Q: What does HSE06 give for Lu3 O4 Sc1 Se3 (Amm2) (on the lattice of Lu3ScS3O4) (remark: doubtful: the k-mesh, or the interpolation on it, may be too coarse)?
A: The calculated smallest direct gap is 1.693 eV.

Task: estimate the GW (G0W0@r2SCAN) result for Au2 K1 P1 Se4 (I222) (at 3 GPa).
Answer: calculated smallest direct gap 1.377 eV

Task: estimate the r2SCAN result for ordered Mg0.5Cd0.25Zn0.25Te (Cm).
Answer: calculated smallest direct gap 1.940 eV

Q: What does DD-r2SCANH give for ordered Ga0.75Al0.25P0.25As0.75 (Amm2)?
A: The calculated smallest direct gap is 1.887 eV.

Task: estimate the DD-r2SCANH result for InGaAl2N4 (I-4) (+3% biaxial strain in the (001) plane).
Answer: calculated smallest direct gap 3.496 eV

Q: What does AM05 give for ordered CdS0.5Te0.5 (I-42d)?
A: The calculated smallest direct gap is 0.694 eV.

Q: What does HSE06+D3 give for NOIF4 (I4cm) (at 3 GPa)?
A: The calculated smallest direct gap is 2.237 eV.

Q: What does LDA (VWN) give for As1 Rh1 Se1 (P213) (at 20 GPa)?
A: The calculated smallest direct gap is 1.433 eV.

Q: What does r2SCAN+D3(BJ)-ATM give for bismuthinite (Bi2S3) (Pnma) (-0.8% uniaxial strain along [001])?
A: The calculated smallest direct gap is 1.667 eV.
In experiments on Bi2S3 (Pnma), the smallest direct gap is 1.7 eV (electrodeposited film).

Q: What does r2SCAN0 give for Al4 As4 Cd1 S1 (R3m) (-0.5% biaxial strain in the (10-10) plane)?
A: The calculated smallest direct gap is 3.366 eV.

Task: estimate the BLYP result for ordered In0.5Ga0.125Al0.375P (P-4m2).
Answer: calculated smallest direct gap 0.967 eV

Q: What does PBEsol give for ordered CuGa0.5Al0.5O2 (Pnnm)?
A: The calculated smallest direct gap is 1.502 eV.

Task: estimate the TM result for ordered Sc0.5Ga0.25Al0.25N (P2/m) (+2% uniaxial strain along [100]).
Answer: calculated smallest direct gap 1.213 eV

Task: estimate the GW (G0W0@r2SCAN) result for Cl1 H1 In1 (I4/mmm) (at 4 GPa).
Answer: calculated smallest direct gap 3.948 eV

Task: estimate the r2SCAN+rVV10 result for Pt1 S4 Sn1 (P-3m1) (+4.5% uniaxial strain along [1-100]).
Answer: calculated smallest direct gap 1.468 eV

Q: What does B1WC give for As1 Bi1 Ca2 Mg1 (Cmc21)?
A: The calculated smallest direct gap is 1.621 eV.

Task: estimate the MGGAC result for Br6 Cs1 Hg1 Y1 (P312) (at 2 GPa).
Answer: calculated smallest direct gap 3.105 eV

Q: What does HSE06 give for Al1 Ga1 In1 N3 (P3m1) (+2% uniaxial strain along [0001], other dimensions held)?
A: The calculated smallest direct gap is 1.765 eV.

Task: estimate the HSE06+D3(BJ) result for Cl6 Hg2 Mg1 (C2/m).
Answer: calculated smallest direct gap 3.685 eV

Q: What does HSE06+D3 give for O1-NiO2 (+1.5% shear strain between [11-20] and [0001])?
A: The calculated smallest direct gap is 2.831 eV, the energy relative to the unstrained cell is 0.048 meV/atom and the shear stress is 0.003 GPa.

Q: What does r2SCAN0 give for ordered Cs0.25Rb0.75Sr0.5Ca0.5As (Fmm2) (at 1.5 GPa)?
A: The calculated smallest direct gap is 3.037 eV.

Q: What does M06-2X give for Cs2Sn2Cl5I (Amm2) (-1% biaxial strain in the (001) plane)?
A: The calculated smallest direct gap is 4.082 eV.

Task: estimate the HSE06 result for Sc2InYN4 (Cmmm).
Answer: calculated smallest direct gap 1.840 eV

Q: What does PBEsol give for In2Al3P5 (I-4m2)?
A: The calculated smallest direct gap is 1.331 eV.

Task: estimate the mTASK result for B2 C1 S1 (I-42d).
Answer: calculated smallest direct gap 2.122 eV

Q: What does r2SCAN give for Al4 As6 Ga1 In1 (P3m1)?
A: The calculated smallest direct gap is 1.014 eV.

Task: estimate the r2SCAN+rVV10+SOC result for 2H-WTe2.
Answer: calculated smallest direct gap 0.829 eV

Task: estimate the HSE06+D3(BJ) result for TiMoS2Te2 (P3m1).
Answer: calculated smallest direct gap 0.943 eV

Q: What does r2SCAN0 give for Ag2 As1 Cl6 K1 (R-3)?
A: The calculated smallest direct gap is 5.271 eV.

Task: estimate the WC result for Ca1 O2 (C2/c).
Answer: calculated smallest direct gap 3.087 eV

Q: What does r2SCAN give for Al1 Ga5 P4 Sb2 (Pmm2) (-1.5% biaxial strain in the (001) plane)?
A: The calculated smallest direct gap is 0.716 eV.

Task: estimate the r2SCAN+D3(BJ)-ATM result for O2 Si1 (C2221) (+3.6% shear strain between [100] and [010]).
Answer: calculated smallest direct gap 6.329 eV
When unstrained O2 Si1 (P42/mnm) is measured, the optical gap is 8.75 eV (single crystal, 290 K, optical absorption threshold).